Simulation summary

- InSb3Te6 (P21/m): strained cells' stresses (r2SCAN+rVV10) longitudinal modulus used as AMSET input 35 GPa
- Mg2VRh5B2 (P4/mbm): r2SCAN atomic volume 12.7 Å³ per atom
- PrIr3B2 (P6/mmm): anisotropic Eliashberg theory in PBEsol superconducting critical temperature Tc (anisotropic Migdal–Eliashberg) 5.0 K
- CaAg2Al (Pnma): r2SCAN, from the Fermi surface ⟨ħω_p⟩ 3.32 eV
- Ce3Te4 (I-43d): r2SCAN (remark: the magnetic order is undecided) magnetic moment 0.57 Bohr magnetons per atom
- Sc3CoGa5 (Amm2): r2SCAN atomic volume 16.9 Å³ per atom
- TiTeS (P3m1): r2SCAN+D4, from the optical spectrum free-carrier plasma energy 1.57 eV
- aluminium monoxycarbide (R-3m): DD-r2SCANH calculated bandgap 2.35 eV
- Sr3Bi2Te2S4 (R-3m): r2SCAN+rVV10 K0 38 GPa
- barium aluminum oxide (P6322): r2SCAN atomic volume 14.9 Å³ per atom; vs experiment: volume = 14.82 Å³/atom (diffraction)
- Sc8N5 (R-3m): r2SCAN formation enthalpy -1.67 eV atom⁻¹
- 1T-TiS2 (P-3m1), (0001) surface: r2SCAN+rVV10 specific surface energy 0.18 J/m^2
- LaAsTe (Pnma): HSE06 calculated bandgap 0.43 eV
- YRu2SiC (Cmcm), (0 0 1) surface: r2SCAN specific surface energy 2.24 J/m^2
- YTlSn (Cmcm): r2SCAN+rVV10 magnetic moment 0.00 Bohr magnetons per atom
- Sm3NiSi2 (Pnma): PBEsol (remark: 4f moments left out) magnetic moment 0.00 Bohr magnetons per atom
- Li10BaMg2 (Fmmm), (0 1 1) surface: r2SCAN specific surface energy 0.49 J/m^2
- CaPdP2O7 (Imma): HSE06 calculated Eg^dir 2.39 eV
- Y3InO6 (R-3): r2SCAN0 optical dielectric constant 3.46, frequency of the lowest Γ-point optical mode 101 cm^-1, wavenumber of the highest vibrational mode at the Brillouin zone center with TO–LO splitting 652 cm^-1
- KLiSn (I4/mmm): r2SCAN density ρ 2.78 g/cc, decomposition energy ΔEd (compound minus competing phases) 10 meV/atom, cohesive energy per atom 2.24 eV atom⁻¹, N(EF) 0.22 per eV per atom
- rock-salt manganous oxide (Fm-3m), start: HSE06: G0W0@HSE06 HSE06+G0W0 band gap 3.71 eV, G0W0/HSE06 lowest spin-allowed direct bandgap 4.32 eV, CBM exchange splitting (G0W0, HSE06 starting point) 0.00 eV, splitting between majority- and minority-spin valence band edges in HSE06-based G0W0 0.00 eV; vs experiment: band gap = 3.6 eV
- CuIn5Te8 (P-42m): HSE06 calculated bandgap 1.09 eV; vs experiment: CuIn5Te8 (alloy, I-42m): band gap = 0.94 eV (UV-vis absorption)
- Sr7In3N2 (Cmmm): r2SCAN maximum local moment m_max 0.22 μ_B, net magnetization 0.00 T, modulus of the electron spin polarization P(EF) 0.00 %, energy of the lowest non-ferromagnetic order relative to the ferromagnetic state -19 meV per magnetic atom
- TaRhP (Pnma), (210) surface: r2SCAN electron work function 4.48 eV